crystal & space group & system & functional & remark & result & measured \\
\hline
Al4B6O15 & R3 & - & evGW0 & - & calculated E$_{gap}$ 9.70 eV & - \\
S1 Se1 Sn2 & P2$_{1}$/m, No. 11 & - & an optimally tuned hybrid (PBE-based, with a spin-orbit correction) & - & calculated difference between the minimum direct gap and the fundamental gap with the optimally tuned hybrid functional 0.45 eV & - \\
SrTe2 & I4/mcm & - & AFQMC on cohesion (against r2SCAN) & - & ΔE$_{coh}$ (AFQMC − DFT) 0.02 eV atom⁻¹ & - \\
ThIr$_{2}$ intermetallic & Fd$\bar{3}$m, No. 227 & - & DFT-r2SCAN & - & heat of formation -0.86 eV atom⁻¹ & formation enthalpy -234 kJ/mol, or -0.8084 eV/atom (high-temperature direct synthesis calorimetry) \\
Cd1 Ge1 Li2 S4 & Pmn2$_{1}$, No. 31 & - & the Wannier-Mott model (on r2SCAN's masses and permittivity) & by the Wannier-Mott model & binding energy E$_{b}$ of the lowest singlet exciton (G₀W₀ bands) 0.141 eV & - \\
Ni$_{2}$PdP (nickel palladium phosphide) & I$\bar{4}$, No. 82 & (110) facet, no spin & DFT-r2SCAN & - & surface energy γ 1.42 J/m2 & - \\
DyMgIn intermetallic & P$\bar{6}$2m, No. 189 & (21$\bar{3}$1) facet & DFT-r2SCAN & - & surface energy γ 1.17 J/m2 & - \\
monocalcium aluminate & P2$_{1}$/m, No. 11 & - & r2SCAN, of the electrons alone, at long wavelengths & - & refraction index 1.756; birefringence Δn 0.020 & CaAl2O4 (P21/c): refractive index 1.643 (at 589 nm, single value), size of the birefringence 0.02 (single crystal, at 589 nm) \\
MgCd$_{2}$S$_{3}$ (magnesium cadmium sulfide) & Cmc2$_{1}$, No. 36 & - & r2SCAN+rVV10 & - & bulk elastic modulus 62 GPa & - \\
Hf$_{3}$ZrN (hafnium zirconium nitride) & C2/m, No. 12 & - & DFT-r2SCAN & - & bulk elastic modulus 135 GPa & - \\
La$_{2}$Pt$_{8}$B (lanthanum platinum boride) & Amm2, No. 38 & - & DFT-r2SCAN & - & shear modulus μ 61 GPa; Young modulus 164 GPa & - \\
C15 ThMg$_{2}$ & - & - & DFT-r2SCAN & - & heat of formation 0.00 eV atom⁻¹ & ThMg2 (phase not stated): formation enthalpy -7.5 kcal/mol (298 K) \\
barium manganate(V) & R$\bar{3}$m, No. 166 & - & spin-polarised G0W0@HSE06 & - & HSE06+G0W0 offset of the lowest empty d level above the conduction band minimum 0.00 eV & - \\
BiFeO (bismuth iron oxide) & C2/m, No. 12 & - & DFT-r2SCAN & - & V/N 18.1 Å³/atom & - \\
MgCdSi2P4 & I-4 & (100) surface & DFT-r2SCAN & - & surface energy γ 1.13 J/m2 & - \\
ThCoSi$_{3}$ (thorium cobalt silicide) & I4mm, No. 107 & - & DFT-r2SCAN & - & V/N 16.3 Å³/atom & - \\
CuHg$_{2}$GaS$_{4}$ (copper mercury gallium sulfide) & I$\bar{4}$2m, No. 121 & - & the RPA on a reaction (on r2SCAN's orbitals) & - & energy required to release solid sulfur (RPA) 0.31 eV per S atom & - \\
Hf$_{3}$SnO$_{8}$ (hafnium tin oxide) & P2, No. 3 & - & DFT-r2SCAN & - & bulk elastic modulus 191 GPa & - \\
SrCuBi intermetallic & P6$_{3}$/mmc, No. 194 & - & DFT-r2SCAN & - & magnetic moment 0.00 Bohr magnetons per atom & - \\
HfWSi (hafnium tungsten silicide) & Pnma, No. 62 & (112) facet & DFT-r2SCAN & - & surface energy γ 2.56 J/m2 & - \\
Ti$_{6}$AuIn intermetallic & Pm$\bar{3}$, No. 200 & - & isotropic Eliashberg theory in PBEsol & - & superconducting transition temperature from isotropic Eliashberg theory 1.8 K & - \\
YAlSi & Cmcm & - & revTPSS & - & heat of formation -0.72 eV atom⁻¹ & - \\
TaVO4 & I41md & - & DFT (HSE06) & - & HSE06 band gap before the G0W0 quasiparticle correction 2.83 eV & - \\
SrMgFe4O7 & Cc & - & r2SCAN+U & - & heat of formation -2.00 eV atom⁻¹ & - \\
TeO3 & R-3c & - & DFT-r2SCAN & - & heat of formation -0.93 eV atom⁻¹ & formation enthalpy -348 kJ/mol (298 K) \\
Fe$_{3}$Al$_{2}$Ge (iron aluminum germanide) & P$\bar{3}$m1, No. 164 & (10$\bar{1}$0) facet & DFT-r2SCAN & - & work function φ 4.43 eV & - \\
SrAg$_{2}$Ge$_{2}$ (strontium silver germanide) & I4/mmm, No. 139 & - & DFT-r2SCAN & - & V/N 21.5 Å³/atom & volume 21.49 Å³/atom (diffraction) \\
Sb8 Se3 & R$\bar{3}$m, No. 166 & - & r2SCAN+rVV10 & - & calculated E$_{gap}$ 0.00 eV & - \\
Cr1 O5 P1 & Pnma, No. 62 & - & HSE06+D3 & - & V/N 11.7 Å³/atom & - \\
EuPdHg$_{2}$ intermetallic & Cmcm, No. 63 & (001) facet & r2SCAN+rVV10 & - & surface energy γ 1.05 J/m2 & - \\
barium zirconium borate & R$\bar{3}$, No. 148 & - & r2SCAN+rVV10 & - & shear modulus μ 42 GPa; Young modulus 112 GPa & - \\
GdZnSn intermetallic & P6$_{3}$/mmc, No. 194 & - & DFT-r2SCAN & - & heat of formation -0.59 eV atom⁻¹ & - \\